Calculated properties

compound & space group & case & experiment & theory & average volume per atom [Å^3/atom] \\
\hline
scandium vanadate & P2/c & at 3 GPa & ScVO4 (I41/amd) at ambient pressure: volume 11.79 Å³/atom (296 K, diffraction) & DFT-PBEsol & 10 \\
AgInTe2O8 & C2/m & - & - & SevenNet-0 (machine-learned potential) & 17 \\
MgLaCuP2 & P3m1 & - & - & DFT-HSE06 & 21 \\
Nb4Cu & Fmmm & - & - & vdW-DF2 & 18 \\
TiSe2 & P63mc & -0.8% biaxial strain in the (0001) plane & unstrained TiSe2 (P-3m1): volume 21.60 Å³/atom (diffraction) & r2SCAN+D3(BJ) & 22 \\
TaNbVN3 & P3 & - & - & PET-OMat-S (machine-learned potential) & 11 \\
GeSi2 & P-3m1 & at 0.5 GPa & - & vdW-DF3-opt2 & 21 \\
Ge5SSe2Te2 & R3m & -1% biaxial strain in the (0001) plane & - & DFT-HSE06 & 24 \\
Ca2PtPd & Fm-3m & - & - & DFT-PBEsol & 20 \\
Ti2AlN MAX phase & - & - & - & DFT (LDA) & 13 \\
vanadium dioxyfluoride & Imma & - & - & DFT-HSE06 & 12 \\
CrB-type niobium monoboride & Cmcm & - & volume 11.39 Å³/atom (diffraction) & r2SCAN+D3(BJ) & 11 \\
β-strontium bromide & Fm-3m & - & SrBr2 (P4/n): volume 32.22 Å³/atom (diffraction) & BEEF-vdW & 35 \\
YNi2Zn4 & I4/mmm & - & - & WC & 14 \\
Ca2TiPtO6 & I4/m & - & - & DFT (LDA) & 11 \\
α-tungsten diphosphide & - & +3% axial strain in the [100] direction & unstrained WP2 (C2/m): volume 14.60 Å³/atom (diffraction) & HSEsol & 14 \\
ZrVN2 & Pmma & - & - & SevenNet-0 (machine-learned potential) & 11 \\
FeCo3Pt2 & P2/m & - & - & DFT-r2SCAN & 13 \\
TaCuPtPd & I-4m2 & - & - & SevenNet-0 (machine-learned potential) & 15 \\
Sr2CuGa & R3m & - & - & DFT-HSE06 & 34 \\
Cd2Pb2STe3 & P3m1 & - & - & DFT (LDA) & 36 \\
LaYPd2 & Fm-3m & - & - & r2SCAN+SOC & 23 \\
TaRu3 & P63/mmc & - & - & DFT-HSE06 & 14 \\
Si4As7N & R3 & - & - & DFT-r2SCAN & 17 \\